DFT results

With mTASK, we obtain for orthorhombic PbCl<sub>2</sub> (+2.25% shear strain between [010] and [100]) a m<sub>h</sub>* (harmonic average over directions) of 2.051 m_e. Calculations on WTiSSe<sub>3</sub> (space group No. 12) (at 0.5 GPa) with rev-vdW-DF2 yield an atomic volume of 20.3 A^3/atom. Calculations on Rh<sub>10</sub>SnGe<sub>5</sub> (space group No. 6) with r2SCAN meta-GGA yield an atomic volume of 14.4 A^3/atom. With rev-vdW-DF2, we obtain for Sn<sub>3</sub>S<sub>2</sub>Se<sub>4</sub> (space group No. 156) a m<sub>h</sub>* (harmonic average over directions) of 0.634 m_e. With PET-OMAD-S (machine-learned potential), we obtain for Y<sub>4</sub>Ir<sub>7</sub>Si<sub>6</sub> (space group No. 229) a bulk modulus B<sub>0</sub> of 175 GPa. Calculations on C<sub>6</sub>H<sub>9</sub>N<sub>5</sub>Pd (space group No. 2) (at 4 GPa) with r²SCAN+rVV10 yield a calculated minimum direct band gap of 3.083 eV. With MACE-MPA-0 (machine-learned potential), we obtain for NiPd<sub>5</sub> (space group No. 12) a lowest zone-centre optic mode frequency (negative when imaginary) of 82.96 cm^-1. Calculations on Rh<sub>3</sub>AgCu<sub>4</sub> (space group No. 8) with HSE06 hybrid DFT yield an electronic density of states near the Fermi level (within about 0.2 eV) of 0.664 states/eV per atom. Calculations on Ge<sub>3</sub>Te<sub>4</sub> (space group No. 166) (at 4 GPa) with rSCAN yield an electronic density of states near the Fermi level (within about 0.2 eV) of 0.467 states/eV per atom. With DFT (PBEsol), we obtain for Tl<sub>3</sub>GaAlSb<sub>5</sub> (space group No. 44) (-0.8% biaxial strain in the (010) plane) an atomic volume of 33.1 A^3/atom. With r2SCAN meta-GGA, we obtain for Rh<sub>4</sub>CoNiAl<sub>6</sub> (space group No. 12) a ΔE<sub>f</sub> of -0.95 eV per atom. With r²SCAN+D3(BJ), we obtain for β-O (space group No. 166) (+2% biaxial strain in the (0001) plane, other dimensions held) an average electron effective mass of 2.96 m_e. Calculations on Cu<sub>3</sub>Ge (space group No. 221) (+1.5% shear strain between [001] and [110]) with r2SCAN meta-GGA yield an electronic density of states near the Fermi level (within about 0.2 eV) of 0.296 states/eV per atom, an average Fermi velocity of 10.34 10⁵ m/s, a strain energy per atom of 0.610 meV atom⁻¹ and a shear stress of 1.045 GPa. Calculations on C<sub>6</sub>H<sub>7</sub>FO<sub>3</sub> (space group No. 1) with HSE06+D3 yield an atomic volume of 8.3 A^3/atom. When it is measured, the volume is 8.39 Å³/atom (150 K, diffraction). Calculations on TiHfCN (space group No. 160) with r2SCAN meta-GGA yield an electronic density of states near the Fermi level (within about 0.2 eV) of 0.292 states/eV per atom and an average Fermi velocity of 6.743 10⁵ m/s. With r2SCAN meta-GGA, we obtain for Cs<sub>4</sub>IrS<sub>4</sub> (space group No. 12) (remark: not the ground state) a ΔE<sub>f</sub> of -0.96 eV per atom. With HSE06 hybrid DFT, we obtain for La<sub>3</sub>SnC<sub>2</sub> (space group No. 139) (remark: doubtful: it includes the strain energy of another functional's geometry) a ΔE<sub>f</sub> of -0.17 eV per atom. Calculations on BeCdGeO<sub>4</sub> (space group No. 82) with TM yield a m<sub>h</sub>* (harmonic average over directions) of 1.894 m_e. Calculations on Ti2ZrMoSe8 (space group C2/m) (+3% biaxial strain in the (100) plane, other dimensions held) with HISS yield a highest spin magnetic moment among all atomic sites of 1.997 μB. With DFT (PBEsol), we obtain for Fe6NO (space group R-3) (remark: without LO-TO splitting) a highest optical phonon frequency at Γ of 578 cm^-1. With r2SCAN meta-GGA, we obtain for Mg<sub>2</sub>TaN<sub>3</sub> (space group No. 15) (+1.5% uniaxial strain along [010]) an average electron effective mass of 0.61 m_e. With mBEEF, we obtain for B1 MgTe (+1% uniaxial strain along [001]) an atomic volume of 26.1 A^3/atom. Experimentally, unstrained MgTe (P63mc) has a volume of 33.00 Å³/atom (diffraction). Calculations on Ti<sub>2</sub>RuGe<sub>2</sub> (space group No. 127) with PET-OMat-S (machine-learned potential) yield an isotropic shear modulus μ (Hill approximation) of 74.73 GPa, a Hill-averaged Young's modulus of 192.0 GPa, a c<sub>11</sub> of 277.7 GPa, a c<sub>12</sub> of 139.7 GPa, a c<sub>13</sub> of 109.0 GPa and a c<sub>33</sub> of 151.3 GPa. With OFR2, we obtain for Co<sub>2</sub>NiAg<sub>3</sub> (space group No. 156) (+2% biaxial strain in the (0001) plane) a magnetic moment of 0.70 μB per atom.